Simulation summary

rock-salt magnesium sulphide by optB88-vdW → lattice parameter along the a axis 5.217 Å [measured: a = 5.19 Å (NaCl, 298 K)]
α-calcium metal by LDA → lattice parameter along the a axis 5.336 Å [measured: a = 5.582 Å (fcc)]
eulytine-type BGO by LAK → lattice parameter along the a axis 10.678 Å [measured: a = 10.52 Å]
rhombohedral rubidium chlorate in R3m by r2SCAN+D4 → lattice parameter along the a axis 6.050 Å, c-axis lattice parameter 8.025 Å [measured: a = 6.092, c = 8.173 Å (diffraction)]
monoclinic Mo4Y2O15 in P21/c by BEEF-vdW → lattice parameter along the a axis 7.107 Å, lattice parameter b 9.677 Å, c-axis lattice parameter 10.718 Å, β angle 104.81 deg [measured: a = 6.811, b = 9.583, c = 10.512 Å (monoclinic, single crystal, 293 K, single-crystal X-ray diffraction, on the paper's own axes)]
orthorhombic CdYCsSe3 in Cmcm by rVV10 → lattice parameter along the a axis 4.303 Å, lattice parameter b 15.857 Å, c-axis lattice parameter 11.209 Å [measured: a = 4.239, b = 15.819, c = 11.064 Å (153 K, diffraction, on the paper's own axes)]
KAg11V4O16 in Pbca by r2SCAN+D3 → lattice parameter along the a axis 10.413 Å, lattice parameter b 16.314 Å, c-axis lattice parameter 10.507 Å
CsCl-type RuZr by RPBE → lattice parameter along the a axis 3.289 Å [measured: a = 3.253 Å (diffraction)]
cubic europium difluoride by r2SCAN+D3 → lattice parameter along the a axis 5.788 Å [measured: a = 5.8 Å (fluorite, 298 K)]
H-phase Ti2CS by r2SCAN+D4 → lattice parameter along the a axis 3.194 Å, c-axis lattice parameter 11.194 Å [measured: a = 3.205, c = 11.19 Å (300 K, powder XRD)]
cubic uranium trisilicide in Pm-3m by LAK → lattice parameter along the a axis 4.048 Å [measured: a = 4.04 Å (Cu3Au type)]
trigonal ZnMn2As2 in P-3m1 by optB86b-vdW → lattice parameter along the a axis 3.910 Å, c-axis lattice parameter 6.606 Å [measured: a = 4.099, c = 6.572 Å (diffraction)]
orthorhombic CuGeO3 in Pmma by r2SCAN+rVV10 → lattice parameter along the a axis 8.230 Å, lattice parameter b 2.947 Å, c-axis lattice parameter 4.819 Å [measured: a = 8.475, b = 2.943, c = 4.802 Å (on the paper's own axes)]
L12 YPt3 in Pm-3m by optB86b-vdW → lattice parameter along the a axis 4.095 Å [measured: a = 4.075 Å (ordered Cu3Au type)]
reedmergnerite (NaSi3BO8) by revPBE → lattice parameter along the a axis 6.938 Å, lattice parameter b 7.377 Å, c-axis lattice parameter 7.608 Å, unit cell angle ∠(b, c) 114.45 deg, β angle 101.16 deg, angle between the a and b axes 106.55 deg [measured: a = 7.839, b = 12.373, c = 6.807 Å (triclinic feldspar, B ordered in T1o, single crystal, 300 K, C-1 setting, single-crystal X-ray diffraction, on the paper's own axes)]
cubic yttrium scandium aluminium garnet in Ia-3d by r2SCAN+D3 → lattice parameter along the a axis 12.297 Å [measured: a = 12.271 Å (diffraction)]
graphite (C) in P63/mmc by revTPSS (remark: it relaxed far from the starting structure) → lattice parameter along the a axis 2.464 Å, c-axis lattice parameter 30.137 Å [measured: a = 2.461, c = 6.709 Å (hexagonal graphite, 293 K, average of several determinations, X-ray diffraction)]
RhAs3 in Im-3 by optB88-vdW → lattice parameter along the a axis 8.580 Å [measured: a = 8.445 Å (skutterudite)]
orthorhombic ZnY2BaO5 in Pnma by B3LYP → lattice parameter along the a axis 12.436 Å, lattice parameter b 5.755 Å, c-axis lattice parameter 7.164 Å [measured: a = 12.324, b = 5.706, c = 7.068 Å (diffraction, on the paper's own axes)]
Rb2CuVS4 in Fddd by BLYP → lattice parameter along the a axis 5.561 Å, lattice parameter b 14.064 Å, c-axis lattice parameter 24.676 Å [measured: a = 5.448, b = 13.31, c = 23.431 Å (293 K, diffraction, on the paper's own axes)]
cubic EuBa2SbO6 in Fm-3m by r2SCAN0 → lattice parameter along the a axis 8.463 Å [measured: a = 8.489 Å (diffraction)]
monoclinic rhodium monosilicide in P21/c by AM05 → lattice parameter along the a axis 4.571 Å, lattice parameter b 4.578 Å, c-axis lattice parameter 5.497 Å, β angle 116.86 deg [measured: a = 4.588, b = 4.568, c = 5.535 Å (on the paper's own axes)]
LuCo3B2 in P6/mmm by rVV10 → lattice parameter along the a axis 4.966 Å, c-axis lattice parameter 3.031 Å [measured: a = 4.959, c = 3.035 Å (298 K)]
cristobalite-type boron orthophosphate by HSE06+D3 → lattice parameter along the a axis 4.321 Å, c-axis lattice parameter 6.640 Å [measured: a = 4.338, c = 6.651 Å (tetragonal, ordered low-cristobalite superstructure, 293 K, powder X-ray diffraction with LaB6 standard)]